Computed values

We ran DFT (r2SCAN) on TlBa2TaO6 (Fm-3m) and found that its enthalpy of formation is -2.67 eV/atom.
When NaBeAs (P4/nmm) is calculated with hybrid DFT (HSE06), the enthalpy of formation is -0.47 eV/atom.
We ran HSE06+D3 on La2GeI2 (R-3m) and found that its enthalpy of formation is -1.46 eV/atom.
We ran hybrid DFT (HSE06) on calcite-type ZnCO3 and found that its enthalpy of formation is -1.51 eV/atom. In experiments on ZnCO3 (R-3c), the formation enthalpy is -812.78 kJ/mol (298.15 K).
We ran hybrid DFT (HSE06) on CsTaO2F2 (P4/mmm) and found that its enthalpy of formation is -3.08 eV/atom.
When Ta3MoC4 (Pm-3m) is calculated with DFT (r2SCAN), the enthalpy of formation is -0.47 eV/atom.
When Hf2RuPd (Fm-3m) is calculated with DFT (PBE), the enthalpy of formation is -0.65 eV/atom.
When Na2LiAu (Cmme) is calculated with DFT (r2SCAN), the enthalpy of formation is -0.20 eV/atom.
We ran DFT (PBEsol) on BaMg2Au4Si2 (P4/mmm) and found that its enthalpy of formation is -0.56 eV/atom.
When AuI (I41/amd) is calculated with r²SCAN+rVV10, the enthalpy of formation is 0.02 eV/atom. Measurements on AuI (P42/ncm) find a formation enthalpy of 0 eV/atom (powder, 298.15 K, evaluated thermochemical table).
When NaReO3 (Pm-3m) is calculated with r²SCAN+rVV10, the enthalpy of formation is -1.88 eV/atom.
We ran rev-vdW-DF2 on AsTeI (P3m1) and found that its enthalpy of formation is -0.13 eV/atom.